Calculated properties

Crystal & Symmetry & System & experiment & Theory & Remark & Computed smallest direct gap [eV] \\
\hline
Zn$_{2}$MgSSe$_{2}$ & I$\bar{4}$m2, No. 119 & - & - & optB88-vdW & - & 1.970 \\
zinc-blende cadmium monosulfide & F$\bar{4}$3m, No. 216 & +2% isotropic strain within the (111) plane & unstrained CdS (zincblende, F-43m): band gap = 2.4 eV (300 K, direct) & GW (G0W0@PBE) & - & 1.765 \\
vacancy-ordered double perovskite Rb2TiCl6 & Fm-3m & - & - & DFT-r2SCAN & - & 2.502 \\
cubic boron monoarsenide & F$\bar{4}$3m, No. 216 & +1.2% isotropic strain within the (001) plane & unstrained BAs (zinc blende, F-43m): smallest direct gap = 4.12 eV (300 K, spectroscopic ellipsometry) & GFN1-xTB (tight binding) & - & 3.242 \\
CsK2P & Fm-3m & - & - & WC & - & 1.284 \\
vacancy-ordered double perovskite Cs2SnCl6 & Fm-3m & -0.5% biaxial strain in the (001) plane & unstrained Cs2SnCl6 (Fm-3m): optical gap = 4.66 eV (diffuse reflectance) & GLLB-SC & - & 5.029 \\
Al$_{2}$PSb & P3m1, No. 156 & P = 2 GPa & - & HSE06@PBE & - & 0.961 \\
AlGaN$_{2}$ & P3m1, No. 156 & +2% isotropic strain within the (0001) plane & - & AM05 & - & 2.672 \\
antifluorite Li2Se & Fm-3m & at 2 GPa & - & HSEsol & - & 4.553 \\
gallium monophosphide & F$\bar{4}$3m, No. 216 & in the GaAs lattice & unstrained GaP (F-43m): smallest direct gap = 2.9 eV (0 K) & LAK & - & 1.436 \\
wurtzite ZnTe & P63mc & at 6 GPa & ZnTe (P63mc): band gap = 2.3 eV (nanostructure, micro-photoluminescence of single nanowires at room temperature) & HSE06@PBE & - & 2.534 \\
rutile tin(IV) oxide & P4$_{2}$/mnm, No. 136 & +1.5% equibiaxial strain in (001), other strain components zero & unstrained SnO2 (rutile, P42/mnm): band gap = 3.7 eV (0 K) & DFT-HSE06 & - & 2.326 \\
VLuSe$_{4}$ & I4$_{1}$/amd, No. 141 & - & - & PBE0 & - & 1.798 \\
MgZnO2 & P3m1 & +1.5% biaxial strain in the (0001) plane, other dimensions held & MgZnO2 (alloy, P63mc): band gap = 4.5 eV (film) & DFT (LDA) & - & 1.579 \\
ε-iron monosilicide & P2$_{1}$3, No. 198 & P = 6 GPa & FeSi (cubic FeSi (B20), P213) at ambient pressure: smallest direct gap = 0.07 eV (single crystal, 7 K, spectroscopic ellipsometry) & HSE03 & doubtful: the step to a band edge, which was taken from another method's bands, may not hold here & 1.169 \\
beta-silver monoiodide & - & P = 4 GPa & AgI (P63mc) at ambient pressure: band gap = 2.8 eV & DFT (LDA) & - & 1.085 \\
GaYN$_{2}$ & P$\bar{4}$m2, No. 115 & -2% isotropic strain within the (001) plane & - & GW (G0W0@PBEsol) & - & 2.695 \\
SiGe & P$\bar{6}$m2, No. 187 & +2.4% isotropic strain within the (0001) plane & - & MS2 & - & 0.629 \\
berndtite (stannic sulfide) & P$\bar{3}$m1, No. 164 & -0.75% isotropic strain within the (0001) plane & unstrained SnS2 (P-3m1): smallest direct gap = 2.88 eV (optical measurement) & HSE06@PBE & doubtful: the cell may not be fully relaxed & 2.696 \\
normal spinel magnesium aluminium oxide & - & P = 3 GPa & - & HSE06@PBE & - & 7.236 \\
GeSi7 & P-4m2 & - & - & PW91 & - & 0.689 \\
wurtzite CdSe & P63mc & - & band gap = 1.8 eV (0 K) & PBE0 & - & 2.055 \\
GaBAsSb & R3m, No. 160 & +2.4% equibiaxial strain in (0001), other strain components zero & - & HSE06@PBE & - & 1.207 \\
zinc monoxide & F$\bar{4}$3m, No. 216 & +1.5% equibiaxial strain in (001), other strain components zero & unstrained ZnO (zinc blende, F-43m): band gap = 3.27 eV & GW (G0W0@PBE) & - & 1.676 \\
beryllium telluride & F$\bar{4}$3m, No. 216 & +3.6% equibiaxial strain in (110), other strain components zero & unstrained BeTe (F-43m): smallest direct gap = 4.2 eV & GW (G0W0@PBE) & - & 4.187 \\
HfSiO4 & I41/amd & at 6 GPa & - & HSE06@PBE & - & 7.982 \\
3C-SiC & F-43m & +1.2% uniaxial strain along [110] & unstrained SiC (cubic, F-43m): smallest direct gap = 6.0 eV (300 K) & DFT-PBE & - & 4.451 \\
α-cristobalite silicon(IV) oxide & P4$_{1}$2$_{1}$2, No. 92 & - & SiO2 (P42/mnm): optical gap = 8.75 eV (single crystal, 290 K, optical absorption threshold) & HSE06@PBE & - & 7.409 \\
Al$_{2}$GaP$_{2}$As & P3m1, No. 156 & - & - & LDA (VWN) & - & 1.416 \\
calcite-type ScBO3 & R-3c & at 3 GPa & - & DFT-HSE06 & - & 6.450 \\
sodium hexafluorophosphate & Fm$\bar{3}$m, No. 225 & - & - & HSE06@PBE & - & 9.814 \\
K2NiF4-type distrontium titanate & - & -1.5% axial strain along [001] at fixed cross-section & - & DFT-r2SCAN & - & 2.596 \\